PdBe$_{26}$Se$_{27}$ (F$\bar{4}$3m, no. 216) was studied in r²SCAN (remark: the magnetic order is undecided), where its maximum local moment m$_{max}$ equals 0.73 μ_B, its magnetisation μ$_{0M}$ equals 0.02 T and its absolute DOS spin polarization at E$_F$ equals 100 %.
Within r²SCAN, TcNb$_3$ (Fm$\bar{3}$m, no. 225) is found to have a density of 9.29 g/cm³, an E$_{hull}$ (compound itself excluded from the hull) of 26 meV atom⁻¹, a cohesive energy (E$_{coh}$) of 6.60 eV per atom and a density of states at the Fermi level of 0.67 per eV per atom.
Within r²SCAN, Ni$_7$Si$_3$ (C2/m, no. 12) is found to have a Fermi velocity (RMS average) of 3.34 10⁵ m/s, an ω$_p$ (E ∥ a) of 4.28 eV, a plasma energy along the b direction of 3.75 eV and an unscreened plasma frequency along c of 3.15 eV.
Within r²SCAN, Mo$_{13}$O$_{33}$ (C2, no. 5) is found to have a shear modulus of 72 GPa and a Young's modulus E of 190 GPa.
In the lab, IrSr2O4 (I41/acd) shows a volume of 13.89 Å³/atom (diffraction). Within r²SCAN, IrSr$_2$O$_4$ (Pbam, no. 55) is found to have a volume per atom of 14 Å^3/atom.
NpPt2In7 (I4/mmm) was studied in r²SCAN, where its net spin moment equals 0.0 Bohr magnetons per atom.
Within r2SCAN+rVV10, PdNa$_2$F$_4$ (P2$_1$/c, no. 14) is found to have a net spin moment of 0.0 Bohr magnetons per atom.
CrMo$_{16}$W$_{15}$ (F$\bar{4}$3m, no. 216) was studied in r²SCAN, where its net spin moment equals 0.0 Bohr magnetons per atom.
Within r²SCAN, the (100) face of Cu$_2$Ge$_3$O$_8$ (C2/m, no. 12) (remark: on (100), nearest to Cu and O) is found to have a r2SCAN activation energy for dissociation of adsorbed H$_2$ of 0.68 eV, a r2SCAN E$_{act}$ for surface dissociation of H$_2$ (gas-phase initial state) of 0.528 eV, a r2SCAN final-state (FS) energy of H$_2$ split into neighbouring adsorbates of -0.22 eV and a r2SCAN transition-state energy for H$_2$ dissociation of 0.53 eV.
Sn$_6$FeLa$_{17}$O$_{36}$ (P1, no. 1) was studied in r²SCAN, where its shear modulus equals 33 GPa and its Young's modulus E equals 88 GPa.
The (100) face of Al$_2$Ag$_2$La (P4/nmm, no. 129) was studied in r²SCAN, where its γ$_{surf}$ equals 1.2 J m⁻².
Within r²SCAN, ordered Mg$_{0.8}$Zn$_{0.2}$Se (R3m, no. 160) is found to have an E$_{form}$ of -1.3 eV per atom.
Ir$_2$NiU (P4/mmm, no. 123) was studied in r²SCAN, where its Fermi velocity (RMS average) equals 2.25 10⁵ m/s, its ω$_p$ (E ∥ a) equals 3.38 eV, its plasma energy along the b direction equals 3.38 eV and its unscreened plasma frequency along c equals 2.79 eV.
GaTl$_2$Ho$_5$ (I4/mcm, no. 140) was studied in r²SCAN, where its E$_{form}$ equals -0.5 eV per atom.
Within r²SCAN, the (001) face of InCe$_2$O$_2$ (I4/mmm, no. 139) is found to have a γ$_{surf}$ of 0.9 J m⁻².
NbHf$_{15}$O$_{32}$ (P1, no. 1) was studied in r²SCAN, where its density equals 9.86 g/cm³, its E$_{hull}$ (compound itself excluded from the hull) equals 9 meV atom⁻¹ and its cohesive energy (E$_{coh}$) equals 7.75 eV per atom.
Within the study of adsorption in HSE06+D4 (starting from r2SCAN's structures), the (110) surface of Lu2ZrO5 (Cmcm) (slab: large) is found to have a HSE06-D4 E$_{ad}$ of F of 1.157 eV.
The (210) face of Sn$_2$GaTa$_5$ (I4/mcm, no. 140) was studied in r²SCAN, where its γ$_{surf}$ equals 2.1 J m⁻².
When In4Se3 (Pnnm) is measured, the Young's modulus is 47 GPa (ultrasonic pulse-echo). Within r2SCAN+rVV10, In$_4$Se$_3$ (Pnnm, no. 58) is found to have a shear modulus of 18 GPa and a Young's modulus E of 47 GPa.
Within HSE06, TaCrO$_4$ (I4$_1$md, no. 109) is found to have an E$_{form}$ of -2.7 eV per atom.
The (11-2) surface of Bi7RhBr8 (P21/c) was studied in r2SCAN+rVV10, where its γ$_{surf}$ equals 0.2 J m⁻².
Au$_5$Sc$_4$La (P4/mmm, no. 123) was studied in r2SCAN+rVV10, where its E$_{form}$ equals -0.8 eV per atom.
Within r²SCAN, Er$_4$O$_4$S$_3$ (Amm2, no. 38) is found to have a density of 7.68 g/cm³ and an E$_{hull}$ (compound itself excluded from the hull) of 30 meV atom⁻¹.
When Ti2N (P42/mnm) is measured, the formation enthalpy is -397.4 kJ/mol (handbook value quoted as experimental). Within r²SCAN, Ti$_2$N (P4/mmm, no. 123) is found to have an E$_{form}$ of -1.4 eV per atom.